SnZnN2 (R3m) (initial structure: R3m) was studied in rev-vdW-DF2, where its volume per atom equals 13.8 Å³/atom.
Pt3Nb (Pm-3m) (+0.75% [001] uniaxial strain) was studied in r²SCAN+SOC, where its DOS near EF (about ±0.2 eV) equals 1.302 states/eV per atom, its mean magnitude of the group velocity on the Fermi surface equals 2.350 10⁵ m/s, its elastic strain energy equals 0.515 meV atom⁻¹ and its uniaxial normal stress (compression negative) equals 1.418 GPa.
Within HSE06+D3, HfSeS4 (P2/m) is found to have a computed VBM–CBM gap of 1.47 eV.
Within r²SCAN, Au2AgPSe4 (I-42m) is found to have a density ρ of 7.137 g/cm3, an average nearest-neighbor distance ⟨dNN⟩ of 2.398 Å, a lattice parameter along the a axis of 5.964 Å, a lattice parameter c of 11.10 Å and a mean distance d_avg of the 4 nearest atoms from the Au site of 2.589 Å.
Within r²SCAN, RhNiHf2 (P4/mmm) is found to have a DOS near EF (about ±0.2 eV) of 0.885 states/eV per atom, an elastic modulus C11 of 182.3 GPa, an elastic modulus C12 of 182.1 GPa, an elastic modulus C13 of 160.3 GPa, an elastic modulus C33 of 222.5 GPa and an elastic modulus C44 of 50.25 GPa.
Bi2NiRuHf2 (I-42d) was studied in SevenNet-0 (machine-learned potential), where its bulk elastic modulus equals 125 GPa.
Mo6WTa2 (C2/m) (-2% [001] uniaxial strain) was studied in r²SCAN, where its longest center-to-vertex distance in the Mo coordination polyhedron equals 2.804 Å and its mean ε_trans equals 0.650 %.
NiCoCeAs2 (P4/nmm) was studied in MACE-MPA-0 (machine-learned potential) (remark: without LO-TO splitting), where its ω_max(Γ) equals 253 cm⁻¹.
C4H6N6O3 (C2/c) (+2.4% equibiaxial strain in (001)) was studied in r²SCAN (remark: doubtful), where its orientationally averaged effective hole mass (harmonic average) equals 5.573 m_0.
V2Al5Fe (Cmmm) (at 2.5 GPa) was studied in PBEsol+DMFT, where its computed VBM–CBM gap equals 0.00 eV.
Zn2Cd3MgS6 (P3m1) (-1% equibiaxial strain in (11-20)) was studied in revM06, where its computed VBM–CBM gap equals 3.95 eV.
Within HISS, MgZn2Au8 (C2/m) is found to have a computed VBM–CBM gap of 0.00 eV.
SnGeAs2 (I-42d) was studied in WC, where its volume per atom equals 24.9 Å³/atom.
Within TASK, InGeTe3 (P-31m) (-0.5% equibiaxial strain in (0001)) is found to have a computed VBM–CBM gap of 1.13 eV.
Hg5Se4Te (P3m1) was studied in Stillinger-Weber (force field), where its volume per atom equals 29.2 Å³/atom.
tetragonal rutile VO2 was studied in PBEsol+DMFT, where its highest long-lived on-site d-electron moment in the paramagnetic (PM) phase equals 0.647 μB, its instantaneous d-shell moment (maximum over sites) equals 1.572 μB and its quasiparticle mass enhancement factor m*/mb equals 2.050.
Within SCAN+rVV10, Tl3ClBr2 (P-3m1) (remark: doubtful) is found to have an electron effective mass of 0.32 m_0.
Mg3Cd2ZnSe6 (P-4m2) was studied in PET-MAD-S 1.6 (machine-learned potential), where its elastic modulus C44 equals 26.49 GPa, its polycrystalline Poisson's ratio ν (Hill average) equals 0.330, its polycrystalline longitudinal sound velocity equals 4.141 km/s, its polycrystalline transverse sound velocity equals 2.087 km/s and its Debye temperature from elastic constants equals 233.8 K.
GaIn7Se4S4 (P3m1) (-1.5% equibiaxial strain in (0001)) was studied in r²SCAN+D3(BJ), where its lattice parameter along the a axis equals 3.848 Å, its lattice parameter c equals 33.42 Å, its density ρ equals 5.104 g/cm3, its average nearest-neighbor distance ⟨dNN⟩ equals 2.548 Å, its minimum first-shell coordination distance d_min of Ga equals 2.417 Å and its longest center-to-vertex distance in the Ga coordination polyhedron equals 2.615 Å.
Ni9Mn2Hf (P4/mmm) (+0.75% [100] uniaxial strain) was studied in r²SCAN+rVV10, where its DOS near EF (about ±0.4 eV) equals 0.594 states/eV per atom, its DOS spin polarization near EF equals -26.15 % and its maximum site-projected spin moment equals 3.701 μB.
Within r²SCAN+SOC, ZnPt4Zr2Mg (R-3m) (R-3m-type order, 100% pairs of dissimilar atoms) is found to have a DOS near EF (about ±0.4 eV) of 0.503 states/eV per atom.
Within BLYP, Ti2W2AgCu5 (P4mm) is found to have a DOS near EF (about ±0.2 eV) of 0.649 states/eV per atom and a maximum site-projected spin moment of 0.003 μB.
CsSc5S8 (C2/m) was studied in HSE (remark: doubtful: it includes the strain energy of another functional's geometry), where its formation energy equals -2.11 eV atom⁻¹.
Ag2Te2O7 (Imma) (under biaxial strain of +1.5% in the (001) plane, other dimensions fixed) was studied in GGA-PBEsol (remark: doubtful: the average over energy may be far from the value at the Fermi level itself, and can even change the other way), where its DOS near EF (about ±0.4 eV) equals 0.336 states/eV per atom.
Within GFN1-xTB (tight binding), Al2Ga3P4As (R3m) (+1.5% equibiaxial strain in (0001)) is found to have a volume per atom of 22.7 Å³/atom.
Within PET-OMat-S (machine-learned potential), Cu3Au-type Ni3Pt (-1.5% [110] uniaxial strain) is found to have an elastic strain energy of 2.233 meV atom⁻¹ and a uniaxial normal stress (compression negative) of -4.027 GPa.
Within GGA-PBEsol, Sn2Co2Cu (Pmma) (+0.8% equibiaxial strain in (100)) is found to have a DOS near EF (about ±0.2 eV) of 0.677 states/eV per atom, a DOS spin polarization near EF of -18.49 %, a maximum site-projected spin moment of 0.367 μB, an elastic strain energy of 1.577 meV atom⁻¹ and a mean biaxial stress (tension positive) of 2.345 GPa.
Al4As3Sb (R3m) (-2% [0001] uniaxial strain) was studied in HSEsol, where its computed minimum direct energy gap equals 1.474 eV and its orientationally averaged effective hole mass (harmonic average) equals 0.272 m_0.
Si3C2Ge (Cm) (+1.5% equibiaxial strain in (001)) was studied in GGA-PBEsol, where its lattice parameter along the a axis equals 17.64 Å, its b-axis length equals 3.281 Å, its lattice parameter c equals 5.869 Å, its density ρ equals 3.738 g/cm3, its average nearest-neighbor distance ⟨dNN⟩ equals 1.983 Å and its minimum first-shell coordination distance d_min of C equals 1.887 Å.
RuMo3V4 (P4/mmm) was studied in PET-OMat-S (machine-learned potential), where its polycrystalline shear modulus in the Voigt-Reuss-Hill approximation equals 74.27 GPa, its Young's modulus E in the Hill approximation equals 200.6 GPa, its elastic modulus C11 equals 374.1 GPa, its elastic modulus C12 equals 154.6 GPa, its elastic modulus C13 equals 144.4 GPa and its elastic modulus C33 equals 381.6 GPa.
Experimentally, MnO2 (P42/mnm) has an ordered moment of 2.34 μB (for Mn). Within GGA-PBEsol, MnO2 (I4/m) (remark: not the ground state) is found to have an orientationally averaged effective hole mass (harmonic average) of 6.237 m_0 and a maximum site-projected spin moment of 2.764 μB.
Within rSCAN, Ta3Mo4 (I4/mmm) (remark: doubtful: it includes the strain energy of another functional's geometry) is found to have a formation energy of -0.20 eV atom⁻¹.